Co4FeV3 [I4/mmm, tetragonal] was studied in PBEsol, where its V/N equals 10.9 Å³/atom.
Within HSE06, cesium sodium scandium chloride double perovskite [Fm-3m, cubic] (+2% biaxial strain in (001), no Poisson relaxation) is found to have a mean NN distance of 2.791 Å, a smallest first-neighbour distance of scandium of 2.498 Å and a longest Sc–neighbour distance in the first coordination sphere of 2.509 Å.
Within PBEsol, AlMoTiC [P-3m1, trigonal] is found to have a density of electronic states g(E) within roughly 0.2 eV on either side of the Fermi level of 0.303 states/eV per atom.
Ta2NbGe2Si4 [Fmm2, orthorhombic] was studied in PBEsol, where its bulk modulus B0 equals 179 GPa.
Within MACE-MPA-0 (machine-learned potential), VRh3As4 [Pm, monoclinic] is found to have a formation energy from the elements of -0.49 eV per atom.
Within PBEsol, Au2BaSiSe4 [I222, orthorhombic] is found to have a formation energy from the elements of -0.72 eV per atom.
MoW2Se4Te2 [P-6m2, hexagonal] was studied in HSE06 (remark: doubtful: it includes the strain energy of another functional's geometry), where its formation energy from the elements equals -0.50 eV per atom.
Within PET-OMat-S (machine-learned potential), LiZnAs (lithium zinc arsenide) [P63mc, hexagonal] is found to have a lowest Γ-point phonon frequency excluding acoustic modes (imaginary reported as negative) of 83.28 cm^-1.
LuF3 (lutetium fluoride) [Pm-3m, cubic] was studied in PBEsol (remark: without LO-TO splitting), where its highest optical phonon frequency at Γ equals 434 cm^-1. Experimentally, LuF3 (Pnma) has a highest zone-centre phonon of 528 cm⁻¹ (295 K, polarized Raman).
scheelite scandium vanadate (+0.5% biaxial strain parallel to (001)) was studied in SevenNet-l3i5 (machine-learned potential), where its V/N equals 10.9 Å³/atom. Measurements on unstrained ScVO4 (I41/amd) find a volume of 11.72 Å³/atom (diffraction).
RuSe2 (ruthenium diselenide) [P63/mmc, hexagonal] was studied in rev-vdW-DF2, where its calculated E_gap equals 0.00 eV. As measured, RuSe2 (Pa-3) has a band gap of 0.9 eV.
C22H18N2O2S4 [P21/c] (at 2 GPa) was studied in r2SCAN, where its calculated minimum vertical band gap equals 1.443 eV.
Within PET-OMat-S (machine-learned potential), MnNi3 [P63/mmc] is found to have a V/N of 11.3 Å³/atom. In the lab, MnNi3 (Pm-3m) shows a volume of 11.60 Å³/atom (diffraction).
Within r2SCAN, BiIn5Ag2Ni2 [P3m1, trigonal] (external pressure of 0.5 GPa) is found to have an a-axis length of 4.537 Å, a lattice parameter c of 11.80 Å, a density of 8.811 g/cm^3, a mean NN distance of 2.762 Å, a smallest first-neighbour distance of indium of 2.634 Å and a longest In–neighbour distance in the first coordination sphere of 3.479 Å.
Within PBEsol+D3(BJ), C2H3AgClN [P21/m] (at 3 GPa) is found to have a calculated E_gap of 3.05 eV.
Hg6SSe2Te3 [Pmm2] was studied in r2SCAN, where its lowest Γ-point phonon frequency excluding acoustic modes (imaginary reported as negative) equals 11.48 cm^-1.
RuCu3Al8 [C222] (+1.2% biaxial strain in the (010) plane) was studied in PBEsol, where its V/N equals 15.0 Å³/atom.
CaLaPO [R-3m, rhombohedral] was studied in MACE-MPA-0 (machine-learned potential), where its formation energy from the elements equals -2.14 eV per atom.
Within LDA, Al5Cu2Ni2Rh [P4mm, tetragonal] (+1% biaxial strain parallel to (001)) is found to have a density of electronic states g(E) within roughly 0.2 eV on either side of the Fermi level of 0.364 states/eV per atom.
HfGe2SiO8 [Cmmm] was studied in PBEsol, where its electron effective mass equals 0.32 m₀.
Within rev-vdW-DF2, VSeS [Pm, monoclinic] (magnetic moments reversed on every other (001) plane) is found to have a density of 4.943 g/cm^3 and a mean NN distance of 2.380 Å.
Y2CoNi4Si3 [P-4m2] (at 6 GPa) was studied in r2SCAN, where its density of electronic states g(E) within roughly 0.2 eV on either side of the Fermi level equals 0.615 states/eV per atom, its spin polarisation near the Fermi level equals -11.63 % and its maximum local spin moment equals 1.898 μ_B.
1T-Nb2CS2 ([1-100]–[0001] shear strain: +2.25%) was studied in HSE06+D3(BJ), where its calculated E_gap equals 0.00 eV. Experiment gives unstrained Nb2CS2 (MXene) a band gap of 0 eV (a metal, no gap).
Within BLYP, Au4YLa3Ge4 [C2/m, monoclinic] (remark: doubtful: it includes the strain energy of another functional's geometry) is found to have a formation energy from the elements of -0.79 eV per atom.